Calculated properties

Y₅CuTe₄(110) surface (#87), d_slab = 20.1 Å
functional: HSE06 hybrid DFT
theoretical VBM–CBM gap: 0.00 eV

Nb₁₂Al₁₃Co (#10), far configuration
functional: HSE06 hybrid DFT
density of electronic states g(E) within roughly 0.4 eV on either side of the Fermi level: 0.409 states/eV per atom

ordered In₀.₆₂₅Al₀.₃₇₅N (#6)
functional: HSE06 hybrid DFT
lattice constant a: 5.393 angstrom
lattice constant b: 6.727 angstrom
length of lattice vector c: 5.878 angstrom

Sc5Ru4Au (P4/mmm)
functional: DFT-LDA
density of electronic states g(E) within roughly 0.2 eV on either side of the Fermi level: 0.586 states/eV per atom

Ca₃SiO (#74)
functional: DFT-LDA
theoretical VBM–CBM gap: 0.00 eV
lab value: band gap = 0.87 eV (powder, diffuse reflectance)

Pt2B (Pnnm), (010) surface, 13.9 Å film
functional: DFT (PBEsol)
specific surface energy: 2.26 J/m²

HgZnSSe(110) surface (#17), d_slab = 12.2 Å
functional: HISS
E_vac − E_CBM: 4.20 eV

WNi3 (I4/mmm), (100) surface, 5.3 Å film
functional: MEAM (force field)
specific surface energy: 2.11 J/m²

Nb₈Ir(100) surface (#139), d_slab = 4.8 Å
functional: MS1
density of electronic states g(E) within roughly 0.2 eV on either side of the Fermi level: 1.053 states/eV per atom

AlB₃PSbAs₂ (#8)
functional: DFT (PBEsol)
average volume per atom: 16.3 Å^3/atom

PdFeOTe(101) surface (#129), d_slab = 3.5 Å
functional: HISS
remark: doubtful: the cells may differ in a second way, such as a distortion that only some of them made, so their differences needn't come from the stated change
total magnetic moment per atom: 0.90 μB/atom

Nb₂Fe (#139), neutral Fe-on-Nb antisite defect, supercell of 27 atoms, under niobium-rich conditions
functional: HSE06 hybrid DFT
remark: doubtful: it includes the strain energy of another functional's geometry
ΔEf: -0.39 eV

ScZrAl(100) surface (#107), d_slab = 11.0 Å
functional: r2SCAN meta-GGA
mean nearest-neighbour distance: 2.914 angstrom
film thickness measured between the outermost atomic centers: 9.501 angstrom
shortest nearest-neighbor distance: 2.814 angstrom

ZrNb₂WN₄(112̄0) surface (#156), d_slab = 7.4 Å
functional: r2SCAN meta-GGA
mean nearest-neighbour distance: 2.091 angstrom
film thickness measured between the outermost atomic centers: 6.148 angstrom
shortest nearest-neighbor distance: 1.987 angstrom

C2A (Ca₂Al₂O₅) (#46)
functional: r2SCAN meta-GGA
average volume per atom: 11.3 Å^3/atom

Hf₂Sb(001) surface (#139), d_slab = 9.4 Å
functional: DFT (PBEsol)
specific surface energy: 2.49 J/m²

RbInPo(001) surface (#63), d_slab = 8.3 Å
functional: HSE06 hybrid DFT
theoretical lowest direct band-gap energy E_dir: 1.242 eV

AgGaSn₂ (#123), Ge on the Sn site, x_Ge = 25%
functional: WC
density of electronic states g(E) within roughly 0.4 eV on either side of the Fermi level: 0.352 states/eV per atom

PtZn₃ (#139)
functional: MACE-MPA-0 (machine-learned potential)
formation enthalpy: -0.40 eV atom⁻¹

Ti2In5, (100) film, about 10 Å thick
functional: HSE06 hybrid DFT
theoretical VBM–CBM gap: 0.00 eV

Mg₆RhAg (#139), neutral missing Ag atom, 72 atoms per supercell
functional: TM
density of electronic states g(E) within roughly 0.4 eV on either side of the Fermi level: 0.356 states/eV per atom

Zn₃SSeTe (#44)
functional: r2SCAN+D3(BJ)
harmonic average of the effective mass of holes over crystal directions: 0.295 m_0

Ag₃PSe₄ (#31), vanadium on the Ag site (site 1 of 2), x_V = 16.7%
functional: DFT (PBEsol)
theoretical ε(lowest unoccupied) − ε(highest occupied): 0.000 eV

Cs4Pb4I7Cl5 (Pm)
functional: r2SCAN meta-GGA
remark: doubtful
harmonic average of the effective mass of holes over crystal directions: 1.434 m_0

Zr₅Se₂S₂ (#12)
functional: SOGGA11
density of electronic states g(E) within roughly 0.4 eV on either side of the Fermi level: 0.638 states/eV per atom

Fe₂Co₅Si (#55)
functional: r2SCAN meta-GGA
total magnetic moment per atom: 1.65 μB/atom

HfNi₄Al₃ (#166), Cd on the Al site (8-fold site), substituted fraction x = 1/12
functional: r2SCAN+rVV10+SOC
density of electronic states g(E) within roughly 0.4 eV on either side of the Fermi level: 0.483 states/eV per atom

Co₄Pd₃ (#71)
functional: MEAM (force field)
remark: doubtful: it relaxed to a cell whose proportions differ from the given one's by over 8%
lowest ω_opt(Γ) (< 0 if imaginary): 78.99 cm⁻¹

BaLaCo₂O₅ (#123)
functional: r2SCAN+rVV10
total magnetic moment per atom: 0.65 μB/atom

HfNi2Si2 (I4/mmm), Zn substituting for Si, 1 in 10
functional: DFT (PBEsol)
ΔE_sub: 1.69 eV

epsilon-dititanium nitride (#136), K on the Ti site, substituted fraction x = 1/16
functional: HSE06 hybrid DFT
density of electronic states g(E) within roughly 0.4 eV on either side of the Fermi level: 0.400 states/eV per atom

Sc₄GeTe₄ (#12), Sb on the Te site (4-fold site), substituted fraction x = 1/24
functional: DFT (PBEsol)
ΔE_sub: 1.55 eV